DFT results

When Hf3SnC2 in P63/mmc is calculated with PET-MAD-S 1.6 (machine-learned potential), the elastic stiffness coefficient c44 is 116.0 GPa, the polycrystalline Poisson's ratio ν (Hill average) is 0.197, the longitudinal sound velocity vl (polycrystalline) is 4.910 km/s, the transverse sound velocity vt of the polycrystalline aggregate is 3.016 km/s and the θD from elastic constants is 395.9 K. When CuAu₅Ga₂Bi₂ in P3m1, trigonal is calculated with PET-OMat-S (machine-learned potential), the elastic stiffness coefficient c44 is 4.86 GPa, the polycrystalline Poisson's ratio ν (Hill average) is 0.426, the longitudinal sound velocity vl (polycrystalline) is 2.488 km/s, the transverse sound velocity vt of the polycrystalline aggregate is 0.891 km/s and the θD from elastic constants is 106.2 K. We ran MACE-MPA-0 (machine-learned potential) on GdCu₂O₄ in I4₁/a, tetragonal and found that its elastic stiffness coefficient c44 is 53.71 GPa, its polycrystalline Poisson's ratio ν (Hill average) is 0.343, its longitudinal sound velocity vl (polycrystalline) is 5.507 km/s, its transverse sound velocity vt of the polycrystalline aggregate is 2.693 km/s and its θD from elastic constants is 399.3 K. We ran PET-OMat-S (machine-learned potential) on U₂NiCdSn₂ in P6̄m2, hexagonal and found that its elastic stiffness coefficient c44 is 60.16 GPa, its polycrystalline Poisson's ratio ν (Hill average) is 0.305, its longitudinal sound velocity vl (polycrystalline) is 3.418 km/s, its transverse sound velocity vt of the polycrystalline aggregate is 1.812 km/s and its θD from elastic constants is 216.4 K. We ran PET-OMat-S (machine-learned potential) on In₃PAsSb in P3m1, trigonal and found that its elastic stiffness coefficient c44 is 18.55 GPa, its polycrystalline Poisson's ratio ν (Hill average) is 0.297, its empirical Vickers hardness estimate is 3.157 GPa, its longitudinal sound velocity vl (polycrystalline) is 3.752 km/s, its transverse sound velocity vt of the polycrystalline aggregate is 2.016 km/s and its θD from elastic constants is 213.8 K. When ZnIn₂GeAs₄ in I4̄2m, tetragonal is calculated with DFT (PBEsol), the elastic stiffness coefficient c44 is 40.88 GPa, the polycrystalline Poisson's ratio ν (Hill average) is 0.284, the longitudinal sound velocity vl (polycrystalline) is 4.308 km/s, the transverse sound velocity vt of the polycrystalline aggregate is 2.367 km/s and the θD from elastic constants is 267.7 K. We ran SevenNet-0 (machine-learned potential) on Zr₄CdC₂As in P6̄m2, hexagonal and found that its elastic stiffness coefficient c44 is 48.12 GPa, its polycrystalline Poisson's ratio ν (Hill average) is 0.340, its longitudinal sound velocity vl (polycrystalline) is 5.324 km/s, its transverse sound velocity vt of the polycrystalline aggregate is 2.623 km/s and its θD from elastic constants is 336.7 K. We ran CHGNet 0.3.0 (machine-learned potential) on hexagonal-diamond Ge in P63/mmc and found that its elastic stiffness coefficient c44 is 4.29 GPa, its polycrystalline Poisson's ratio ν (Hill average) is 0.466, its empirical Vickers hardness estimate is 0.555 GPa, its longitudinal sound velocity vl (polycrystalline) is 3.359 km/s, its transverse sound velocity vt of the polycrystalline aggregate is 0.853 km/s and its θD from elastic constants is 100.7 K. Experiment gives Ge (Fd-3m) a Poisson's ratio of 0.28, a Knoop hardness of 7.65 GPa, a longitudinal speed of sound of 5400 m/s and a transverse speed of sound of 3.1 km/s (293 K). Experiment gives Ge (diamond, Fd-3m) a Debye temperature of 374 K (300 K). We ran SevenNet-0 (machine-learned potential) on Ag₉Pd in P4/m, tetragonal and found that its elastic stiffness coefficient c44 is 24.37 GPa, its polycrystalline Poisson's ratio ν (Hill average) is 0.413, its longitudinal sound velocity vl (polycrystalline) is 3.425 km/s, its transverse sound velocity vt of the polycrystalline aggregate is 1.319 km/s and its θD from elastic constants is 170.6 K. When Ba₃YZn₄ in P4/mmm, tetragonal is calculated with SevenNet-0 (machine-learned potential), the elastic stiffness coefficient c44 is 11.23 GPa, the polycrystalline Poisson's ratio ν (Hill average) is 0.299, the longitudinal sound velocity vl (polycrystalline) is 2.814 km/s, the transverse sound velocity vt of the polycrystalline aggregate is 1.506 km/s and the θD from elastic constants is 159.4 K. We ran DFT (PBEsol) on ordered InP₀.₈₇₅Sb₀.₁₂₅ in P4̄m2, tetragonal (with the lattice vectors of In₈As₇Sb) and found that its elastic stiffness coefficient c44 is 35.52 GPa, its polycrystalline Poisson's ratio ν (Hill average) is 0.212, its longitudinal sound velocity vl (polycrystalline) is 4.128 km/s, its transverse sound velocity vt of the polycrystalline aggregate is 2.496 km/s and its θD from elastic constants is 267.5 K. We ran DFT (PBEsol) on Sr₂FeAsO₆ in I4/m, tetragonal (in the ferromagnetic phase) (remark: doubtful) and found that its elastic stiffness coefficient c44 is 69.56 GPa and its median of the energy distribution of optical transitions is 4.582 eV. When TlIrS2 in P63/mmc is calculated with PET-OMat-S (machine-learned potential), the elastic stiffness coefficient c44 is 14.31 GPa, the polycrystalline Poisson's ratio ν (Hill average) is 0.329, the longitudinal sound velocity vl (polycrystalline) is 3.070 km/s, the transverse sound velocity vt of the polycrystalline aggregate is 1.550 km/s and the θD from elastic constants is 187.3 K. We ran SevenNet-0 (machine-learned potential) on Na₃CrO₄ in I4̄2m, tetragonal and found that its elastic stiffness coefficient c44 is 18.88 GPa, its polycrystalline Poisson's ratio ν (Hill average) is 0.344, its longitudinal sound velocity vl (polycrystalline) is 4.609 km/s, its transverse sound velocity vt of the polycrystalline aggregate is 2.247 km/s and its θD from elastic constants is 303.0 K. We ran SevenNet-l3i5 (machine-learned potential) on CuAgSn₆ in R3̄, rhombohedral and found that its elastic stiffness coefficient c44 is 5.95 GPa, its polycrystalline Poisson's ratio ν (Hill average) is 0.444, its longitudinal sound velocity vl (polycrystalline) is 2.829 km/s, its transverse sound velocity vt of the polycrystalline aggregate is 0.899 km/s and its θD from elastic constants is 103.8 K. When BaIn₄GeSi₂ in P4/mmm, tetragonal is calculated with SevenNet-0 (machine-learned potential), the elastic stiffness coefficient c44 is 3.98 GPa, the polycrystalline Poisson's ratio ν (Hill average) is 0.432, the longitudinal sound velocity vl (polycrystalline) is 2.888 km/s, the transverse sound velocity vt of the polycrystalline aggregate is 1.001 km/s and the θD from elastic constants is 113.3 K. When Gd₂Cu₂In in P4/mbm, tetragonal is calculated with MACE-MPA-0 (machine-learned potential), the elastic stiffness coefficient c44 is 40.97 GPa, the polycrystalline Poisson's ratio ν (Hill average) is 0.328, the longitudinal sound velocity vl (polycrystalline) is 3.528 km/s, the transverse sound velocity vt of the polycrystalline aggregate is 1.786 km/s and the θD from elastic constants is 212.5 K. When ordered Hf₀.₅Ti₁.₅N in P4mm, tetragonal is calculated with PET-OMat-S (machine-learned potential), the elastic stiffness coefficient c44 is 116.8 GPa, the polycrystalline Poisson's ratio ν (Hill average) is 0.239, the longitudinal sound velocity vl (polycrystalline) is 6.563 km/s, the transverse sound velocity vt of the polycrystalline aggregate is 3.842 km/s and the θD from elastic constants is 536.8 K. We ran PET-OMat-S (machine-learned potential) on chalcopyrite silver aluminum ditelluride and found that its elastic stiffness coefficient c44 is 21.78 GPa, its polycrystalline Poisson's ratio ν (Hill average) is 0.330, its longitudinal sound velocity vl (polycrystalline) is 3.522 km/s, its transverse sound velocity vt of the polycrystalline aggregate is 1.774 km/s and its θD from elastic constants is 187.6 K. We ran PET-OMAD-S (machine-learned potential) on ordered Mg₀.₂₅Cd₀.₂₅Zn₀.₅S in R3m, rhombohedral and found that its elastic stiffness coefficient c44 is 19.76 GPa, its polycrystalline Poisson's ratio ν (Hill average) is 0.342, its longitudinal sound velocity vl (polycrystalline) is 4.997 km/s, its transverse sound velocity vt of the polycrystalline aggregate is 2.450 km/s and its θD from elastic constants is 295.2 K. We ran MACE-MPA-0+D3(BJ) (machine-learned potential) on TiPd₂O₆ in P3̄1m, trigonal (with the lattice vectors of ZrPd₂O₆) and found that its elastic stiffness coefficient c44 is 75.99 GPa, its polycrystalline Poisson's ratio ν (Hill average) is 0.268, its longitudinal sound velocity vl (polycrystalline) is 6.418 km/s, its transverse sound velocity vt of the polycrystalline aggregate is 3.613 km/s and its θD from elastic constants is 528.2 K. We ran PET-OMat-S (machine-learned potential) on Sr₂NiO₃Br in P4/nmm, tetragonal (with the lattice vectors of Sr₂NiO₃Cl) and found that its elastic stiffness coefficient c44 is 44.42 GPa, its polycrystalline Poisson's ratio ν (Hill average) is 0.259, its longitudinal sound velocity vl (polycrystalline) is 4.904 km/s, its transverse sound velocity vt of the polycrystalline aggregate is 2.798 km/s and its θD from elastic constants is 367.5 K. When Mg₂NiCu in Fm3̄m, cubic is calculated with hybrid DFT (HSE06), the elastic stiffness coefficient c44 is 61.76 GPa and the polycrystalline Poisson's ratio ν (Hill average) is 0.303. When Sc2CrAu9 in P4/mmm is calculated with PET-OMat-S (machine-learned potential), the elastic stiffness coefficient c44 is 15.65 GPa, the polycrystalline Poisson's ratio ν (Hill average) is 0.440, the longitudinal sound velocity vl (polycrystalline) is 3.159 km/s, the transverse sound velocity vt of the polycrystalline aggregate is 1.034 km/s and the θD from elastic constants is 133.2 K. We ran DFT (r2SCAN) on Li₂CdSi in Fm3̄m, cubic and found that its elastic stiffness coefficient c44 is 52.98 GPa and its polycrystalline Poisson's ratio ν (Hill average) is 0.327. We ran EAM (force field) on MoPt3Co2 in P-6m2 and found that its elastic stiffness coefficient c44 is 38.97 GPa, its polycrystalline Poisson's ratio ν (Hill average) is 0.400, its longitudinal sound velocity vl (polycrystalline) is 4.305 km/s, its transverse sound velocity vt of the polycrystalline aggregate is 1.761 km/s and its θD from elastic constants is 248.4 K. We ran PET-OMat-S (machine-learned potential) on Zr5Cu2In in I4/mmm and found that its elastic stiffness coefficient c44 is 54.14 GPa, its polycrystalline Poisson's ratio ν (Hill average) is 0.322, its longitudinal sound velocity vl (polycrystalline) is 4.522 km/s, its transverse sound velocity vt of the polycrystalline aggregate is 2.317 km/s and its θD from elastic constants is 285.5 K. We ran EAM (force field) on Ag₅Al₄ in Immm, orthorhombic and found that its elastic stiffness coefficient c44 is 39.53 GPa, its polycrystalline Poisson's ratio ν (Hill average) is 0.373, its longitudinal sound velocity vl (polycrystalline) is 4.530 km/s, its transverse sound velocity vt of the polycrystalline aggregate is 2.037 km/s and its θD from elastic constants is 267.4 K. When Sc₆Zn₇ in R3̄m, rhombohedral is calculated with MACE-MPA-0 (machine-learned potential), the elastic stiffness coefficient c44 is 31.30 GPa, the polycrystalline Poisson's ratio ν (Hill average) is 0.294, the longitudinal sound velocity vl (polycrystalline) is 4.593 km/s, the transverse sound velocity vt of the polycrystalline aggregate is 2.481 km/s and the θD from elastic constants is 313.0 K. When Ti2CoCuAl4 in R-3m is calculated with SevenNet-l3i5 (machine-learned potential), the elastic stiffness coefficient c44 is 13.59 GPa, the polycrystalline Poisson's ratio ν (Hill average) is 0.411, the longitudinal sound velocity vl (polycrystalline) is 5.605 km/s, the transverse sound velocity vt of the polycrystalline aggregate is 2.180 km/s and the θD from elastic constants is 305.0 K. When HfCuIn in P6̄2m, hexagonal is calculated with SevenNet-0 (machine-learned potential) (remark: doubtful: it relaxed to a cell whose proportions differ from the given one's by over 8%), the elastic stiffness coefficient c44 is 31.50 GPa, the polycrystalline Poisson's ratio ν (Hill average) is 0.425, the longitudinal sound velocity vl (polycrystalline) is 3.562 km/s, the transverse sound velocity vt of the polycrystalline aggregate is 1.283 km/s and the θD from elastic constants is 164.9 K. When Pt₃PdCo₄ in P4mm, tetragonal is calculated with EAM (force field), the elastic stiffness coefficient c44 is 96.50 GPa, the polycrystalline Poisson's ratio ν (Hill average) is 0.368, the longitudinal sound velocity vl (polycrystalline) is 4.551 km/s, the transverse sound velocity vt of the polycrystalline aggregate is 2.080 km/s and the θD from elastic constants is 297.4 K.